We ran DFT (LDA) on half-Heusler NbRuSb (space group F4̄3m, cubic) and found that its calculated band gap is 0.29 eV. We ran DFT (PBEsol) on CuAu-type InGaP₂ ((001) biaxial strain, ε = -2%) and found that its calculated band gap is 0.96 eV. In the lab, unstrained InGaP2 (alloy, F-43m) shows a band gap of 1.9 eV (295 K). When K₂PdC₂ (space group P3̄m1, trigonal) ([0001] axis strained uniaxially by +0.5%) is calculated with GLLB-SC, the calculated band gap is 3.26 eV. In experiments on K2PdC2 (P-3m1), the optical gap is 2.55 eV (at the absorption edge's inflection point, at an unstated temperature, by diffuse reflectance, on a powder). When HfSiC₂ (space group P4̄m2, tetragonal) ((001) biaxial strain, ε = +2%) is calculated with revPBE, the calculated band gap is 0.00 eV. We ran WC on magnesium silicide (Mg₂Si) (space group Fm3̄m, cubic) ([001] axis strained uniaxially by -3%) and found that its calculated band gap is 0.00 eV. As measured, unstrained Mg2Si (antifluorite, Fm-3m) has a band gap of 0.78 eV (indirect, extrapolated to 0 K, electrical measurements). We ran PBE0@PBE on rock salt lithium bromide and found that its calculated band gap is 7.06 eV. In experiments on it, the band gap is 7.6 eV. We ran GW (G0W0 from PBEsol) on wurtzite AlN (space group P63mc) (-1% biaxial strain in the (0001) plane) and found that its calculated band gap is 6.01 eV. Experimentally, unstrained AlN (adamantine, P63mc) has a band gap of 6.2 eV (300 K). We ran GW (G0W0 from PBEsol) on marcasite-type ruthenium diarsenide (space group Pnnm, orthorhombic) (at a pressure of 4 GPa) and found that its calculated band gap is 0.79 eV. Measurements on RuAs2 (Pnnm) at ambient pressure find a band gap of 0.69 eV (powder, temperature-dependent resistivity). When B1 rubidium chloride (at a pressure of 2 GPa) is calculated with GW (G0W0 from LDA), the calculated band gap is 8.10 eV. Experimentally, RbCl (Fm-3m) at ambient pressure has a band gap of 8.3 eV. When antifluorite sodium oxide is calculated with GW (G0W0 from PBEsol), the calculated band gap is 3.75 eV. We ran hybrid DFT (HSE06) on half-Heusler TaFeSb and found that its calculated band gap is 1.62 eV. In the lab, it shows a band gap of 0.53 eV (room-temperature FTIR reflectance). When Hg₂ZnS₃ (space group P3m1, trigonal) is calculated with DFT (r2SCAN), the calculated band gap is 0.37 eV. We ran DFT (PBEsol) on TiSi2C3 (space group P3m1) (-0.75% biaxial strain in the (0001) plane) and found that its calculated band gap is 1.20 eV. When zinc blende beryllium sulfide (+2.4% strain along [111], no Poisson relaxation) is calculated with GW (G0W0 from PBE), the calculated band gap is 4.54 eV. Measurements on unstrained BeS (F-43m) find a band gap of 5.5 eV. When wurtzite boron phosphide (space group P6₃mc, hexagonal) (at a pressure of 4 GPa) is calculated with DFT (PBEsol), the calculated band gap is 0.72 eV. When BP (F-43m) at ambient pressure is measured, the band gap is 2.0 eV (300 K). We ran HSE06@PBE on fluorite CdF2 (space group Fm-3m) (+1.6% biaxial strain in the (001) plane) and found that its calculated band gap is 4.99 eV. In experiments on unstrained CdF2 (cubic fluorite, Fm-3m), the band gap is 8.0 eV. When CaGaGeH (space group P3m1, trigonal) is calculated with GLLB-SC, the calculated band gap is 1.10 eV. We ran PBE0@PBE on lead cyanamide (PbCN₂) (space group R3̄m, rhombohedral) and found that its calculated band gap is 2.40 eV. When RbIn (space group Fd3̄m, cubic) is calculated with LDA (VWN), the calculated band gap is 0.00 eV. When high-pressure rhombohedral KO₃Cl is calculated with B3LYP, the calculated band gap is 7.06 eV. As measured, KO3Cl (P21/m) has a band gap of 8.0 eV (reflection and photoemission yield spectra). When CsHgBr₃ (space group Pm3̄m, cubic) (lattice parameters set to CsCdBr₃ values) is calculated with PW91, the calculated band gap is 0.00 eV. Experiment gives unstrained CsHgBr3 (trigonal noncentrosymmetric, P32) a band gap of 3.0 eV (powder, UV-vis diffuse reflectance). We ran revPBE on ScP₂ (space group P6/mmm, hexagonal) and found that its calculated band gap is 0.00 eV. When Al₂Ti (space group Immm, orthorhombic) (lattice parameters set to Al₂Cu values) is calculated with DFT (LDA), the calculated band gap is 0.00 eV. When rock salt calcium sulfide ((001) biaxial strain, ε = -0.75%) is calculated with PBE0, the calculated band gap is 4.23 eV. Experiment gives unstrained CaS (Fm-3m) a band gap of 4.4 eV.